Computed values

Measurements on AlAs (F-43m) find a volume of 22.67 Å³/atom (diffraction). optB86b-vdW predicts that zinc-blende AlAs (F-43m) has a volume of 23.3 Å³ per atom.
PBEsol gives ordered Sn₀.₂Si₀.₈C (No. 156) (+4.5% uniaxial deformation along [112̄0], cell otherwise fixed) a calculated band gap of 0.72 eV.
PBE gives ordered Sn₀.₅Ge₀.₅O₂ (No. 109) a volume of 11.2 Å³ per atom.
optB88-vdW predicts that karrooite (MgTi2O5) (Cmcm) (+2% biaxial strain in the (100) plane, other dimensions held) (remark: doubtful) has a hole mass (harmonic mean over directions) of 1.153 m_e.
Measurements on Ni (Fm-3m) find a volume of 10.94 Å³/atom (diffraction). PBE gives nickel (Ni) a volume of 10.9 Å³ per atom.
SevenNet-l3i5 (machine-learned potential) predicts that MoTeBr (No. 216) has a bulk modulus of 44 GPa.
PBE+U predicts that Fe₂Si₂O₇ (No. 15) has a largest spin moment on one atom of 4.310 μB.
WC predicts that GaAl2As3 (P3m1) (+2.4% biaxial strain in the (0001) plane) has a volume of 24.1 Å³ per atom.
PBE gives PbGe2SiO8 (P2) a calculated band gap of 0.81 eV.
PBE predicts that a sheet of Hf₃Se₅Te (isotropic in-plane strain of +2.4%) has an energy relative to the unstrained cell of 10.74 meV/atom and a mean in-plane stress, positive in tension of 1.688 N/m.
When CoFe (Pm-3m) is measured, the volume is 11.66 Å³/atom (diffraction). PBE predicts that α′-CoFe has a volume of 11.5 Å³ per atom.
PBEsol+D3(BJ) predicts that BiSbSeTe₂ (No. 160) (biaxial ε∥ = +3.6%, (0001) plane) (remark: without LO-TO splitting) has a top optical phonon of 165 cm⁻¹.
PBEsol gives a sheet of TaPtS₃Se (isotropic in-plane strain of -1%) (remark: doubtful) a work function of 4.98 eV.
PBE gives Li₄Mn₄PAs₃ (No. 99) a largest spin moment on one atom of 2.876 μB.
r2SCAN gives TiSi₃C₄ (No. 156) a mean electron mass of 0.91 electron masses.
rVV10 predicts that ScPbAsBr2 (P-6m2) has a mean electron mass of 0.32 electron masses.